- TiVO4 (space group I-4m2, no. 119), biaxially strained by +2.4% in the (001) plane: PW91 computed E_gap 0.00 eV
- Cd2SbVAs4 (space group Pmm2, no. 25): r2SCAN computed E_gap 0.00 eV
- InSbS4 (space group Cmmm, no. 65): PBEsol computed E_gap 0.00 eV
- SnPbZr2O6 (space group Pmm2, no. 25): r2SCAN computed E_gap 1.99 eV
- CsSrI3 (space group Pm-3m, no. 221): B3PW91 computed E_gap 4.91 eV
- ordered Sn0.125Si0.875 (space group P-43m, no. 215), biaxially strained by +1% in the (001) plane: GW (G₀W₀@PBE) computed E_gap 0.56 eV
- Mg2ZnO3 (space group P-3m1, no. 164), -1.6% axial strain in the [0001] direction: r2SCAN computed E_gap 4.00 eV
- Zr2CdP2 (space group P4mm, no. 99), at 10 GPa: r2SCAN computed E_gap 0.00 eV
- Pb2ScNbO6 (space group P4/mmm): HSE06 computed E_gap 2.43 eV; vs experiment: Pb2ScNbO6 (alloy, Pm-3m): band gap = 3.2 eV (optical absorption edge)
- ordered Sn0.5Ge0.5O2 (space group Cmmm, no. 65), +3% axial strain in the [100] direction: PBEsol computed E_gap 0.74 eV
- orthorhombic GeSe, +1.5% axial strain in the [001] direction: rSCAN computed E_gap 1.04 eV; vs experiment: unstrained GeSe (orthorhombic, Pnma): band gap = 1.14 eV (single crystal)
- SrI2 (space group Pnma, no. 62), +1.5% axial strain in the [100] direction: HSE06@PBE computed E_gap 4.69 eV
- LiLaMo2O8 (space group I-4, no. 82), at 8 GPa: LAK computed E_gap 3.91 eV
- Au2Ni3Sn2 (space group C2/m), +1.5% uniaxial strain along [001]: PBE computed E_gap 0.00 eV
- Rb6GaAlO6 (space group Cm, no. 8), biaxially strained by -1.2% in the (001) plane: HSE06@PBE computed E_gap 4.04 eV
- GeSiN2O (space group P21, no. 4), biaxially strained by +2% in the (100) plane: PBE0@PBE computed E_gap 5.62 eV
- cubic perovskite PbZrO3: PBE computed E_gap 2.41 eV
- Ge2Si3 (space group R-3m): HSEsol computed E_gap 1.04 eV
- Al3Nb3N8 (space group Pm): PBEsol computed E_gap 1.64 eV
- InGa3Te2Se2 (space group P3m1, no. 156), -2% axial strain in the [0001] direction: HSE06@PBE (remark: doubtful: the step to a band edge, which was taken from another method's bands, may not hold here) computed E_gap 0.00 eV
- CSi2 (space group Imma, no. 74): LDA computed E_gap 0.00 eV
- AlBNP (space group P-6m2, no. 187), biaxially strained by -2.4% in the (0001) plane: HSE06@PBE computed E_gap 1.09 eV
- ordered Hf0.25Ti0.75O2 (space group C2/m, no. 12): MS2 computed E_gap 2.32 eV
- kyanite (Al2SiO5) (space group P-1): RPBE computed E_gap 5.68 eV; vs experiment: band gap = 9.4 eV (kyanite, 300 K, normal-incidence specular reflectance)
- β-quartz SiO2, biaxially strained by +1% in the (0001) plane: PBE0@PBE computed E_gap 8.19 eV; vs experiment: unstrained SiO2 (amorphous, fused silica): band gap = 8.9 eV
- zinc-blende ZnS (space group F-43m), +2.4% biaxial strain in the (001) plane: PBEsol computed E_gap 1.89 eV; vs experiment: unstrained ZnS (β, F-43m): band gap = 3.6 eV (0 K)
- InGaAlP3 (space group P3m1, no. 156), fixed InGaAlAs3 cell: RPBE+SOC computed E_gap 0.48 eV
- SnGeSc4Te8, sheet: PBE computed E_gap 0.00 eV
- HfSnS2Se2 (space group P3m1, no. 156), biaxially strained by -1.5% in the (0001) plane: GLLB-SC computed E_gap 1.14 eV
- BAl2N3 (space group P3m1, no. 156): LDA computed E_gap 3.00 eV
- Hf2ZrTiSi4 (space group Pm), -0.75% biaxial strain in the (100) plane: PBEsol computed E_gap 0.00 eV
- Bi2S2Te (space group I41md, no. 109): HSE06@PBE computed E_gap 1.75 eV